DFT results

K$_{2}$HfTeO$_{6}$ (Fm-3m, cubic) | WC | calculated VBM–CBM gap: 2.2 eV
ordered LaCu$_{2}$Zn$_{1.5}$Hg$_{0.5}$ (C222, orthorhombic) | DFT (PBEsol) | volume per atom: 18 Å³/atom
calcium mercury fluoride CaHg$_{3}$F$_{8}$ (Pm-3m, cubic) | DFT (LDA) | ΔH$_{f}$: -2.4 eV/atom
InGa2P3 (P3m1), +1.6% biaxial strain in the (0001) plane | GFN1-xTB (tight binding) | volume per atom: 24 Å³/atom
ordered MgSn$_{0.5}$Ge$_{0.5}$P$_{2}$ (I-4, tetragonal) | PET-MAD-S 1.6 (machine-learned potential) (remark: without LO-TO splitting) | top zone-centre optical mode: 370 1/cm
strontium peroxide (SrO$_{2}$) (P4$_{2}$/mnm, tetragonal) | TPSS (remark: doubtful: it includes the strain energy of another functional's geometry) | ΔH$_{f}$: -1.9 eV/atom [experiment: SrO2 (tetragonal, I4/mmm): formation enthalpy -637 kJ/mol]
germanium diiodide (GeI$_{2}$) (R-3m, rhombohedral) | hybrid DFT (HSE06) | calculated VBM–CBM gap: 2.6 eV [experiment: GeI2 (P-3m1): band gap 2.59 eV (optical measurement)]
barium tungsten selenide BaWSe$_{4}$ (I4$_{1}$/amd, tetragonal), -2% biaxial strain parallel to (001) | PET-OMat-S+D3(BJ) (machine-learned potential) | volume per atom: 34 Å³/atom
indium gallium aluminum antimonide InGa$_{3}$Al$_{2}$Sb$_{6}$ (Cm, monoclinic) | hybrid DFT (HSE06) | calculated smallest direct gap: 0.815 eV
hexagonal zinc telluride (P6$_{3}$mc, hexagonal), +1.2% biaxial strain parallel to (10-10) | DFT (PBEsol) (remark: without LO-TO splitting) | top zone-centre optical mode: 179 1/cm [experiment: unstrained ZnTe (zinc blende, F-43m): highest zone-centre phonon 177 cm⁻¹ (single crystal, 300 K, off-resonance Raman)]
RbLiGeF6 (P312) | DFT (PBEsol) | calculated VBM–CBM gap: 6.3 eV
rubidium cesium magnesium bromide RbCsMgBr$_{4}$ (I4mm, tetragonal) | LDA (VWN) | calculated VBM–CBM gap: 3.4 eV
alpha-lead(II) oxide (P4/nmm, tetragonal), +1.6% [100] uniaxial strain | r2SCAN+rVV10 | calculated smallest direct gap: 2.668 eV [experiment: unstrained PbO (P4/nmm): smallest direct gap 2.84 eV (300 K, optical absorption)]
Zr$_{4}$InB$_{2}$S (P-6m2, hexagonal) | DFT (PBEsol) | average DOS within approximately ±0.2 eV of the Fermi level: 0.494 states/eV per atom | isotropic shear modulus μ (Hill approximation): 76.51 GPa | Hill-averaged Young's modulus: 189.9 GPa | elastic stiffness c11: 228.3 GPa | elastic stiffness c12: 78.52 GPa | elastic stiffness c13: 67.61 GPa
BaSnF6 (Fm-3m), +1.6% biaxial strain in the (001) plane, other dimensions held | DFT (PBEsol) | static relative permittivity: 5
wurtzite magnesium telluride, -1% [11-20] uniaxial strain | PET-MAD-S 1.6 (machine-learned potential) (remark: without LO-TO splitting) | top zone-centre optical mode: 279 1/cm